TaVO5 (space group Cmcm); DFT-LDA; calculated least direct gap 2.31 eV
kieserite-type ZnSeO4·H2O; HSE06 hybrid DFT; calculated least direct gap 5.14 eV
Sn2WO6 (space group P3); HSE06 hybrid DFT; calculated least direct gap 2.07 eV
CdAlCl4 (space group P-1); r2SCAN+D4; calculated least direct gap 3.61 eV
K2Mo3O10 (space group C2/c); HSE06 hybrid DFT; calculated least direct gap 4.82 eV
NaAlVO4F (space group C2/c); HSE06 hybrid DFT; calculated least direct gap 4.94 eV
BiAl2Te2 (space group P-3m1); HSE06 hybrid DFT; calculated least direct gap 0.84 eV
PtUO4 (space group C2/m); HSE06 hybrid DFT; calculated least direct gap 2.13 eV
RbTl3Br4 (space group Im-3m); HSE06 hybrid DFT; calculated least direct gap 2.63 eV
HgSbS2Br (space group C2/m); HSE06+D3; calculated least direct gap 2.10 eV; density 6.41 g/cm³
PdPtGe2Se2 (space group P21); HSE06 hybrid DFT; calculated least direct gap 1.05 eV
ordered GaGe0.5Si0.5S (space group P2_1/m); HSE06 hybrid DFT; calculated least direct gap 1.21 eV; density 3.59 g/cm³; energy above competing phases 37 meV/atom
NaBO2 (space group P6_3/m); r2SCAN meta-GGA; calculated least direct gap 4.50 eV
CsLi4BrCl4 (space group Amm2); HSE06 hybrid DFT; calculated least direct gap 5.90 eV
Li2BaGeSe4 (space group I-42m); HSE06 hybrid DFT; calculated least direct gap 2.27 eV; vs experiment: band gap = 2.4 eV (powder)
Li2PbGeS4 (space group I-42m); HSE06 hybrid DFT; calculated least direct gap 3.09 eV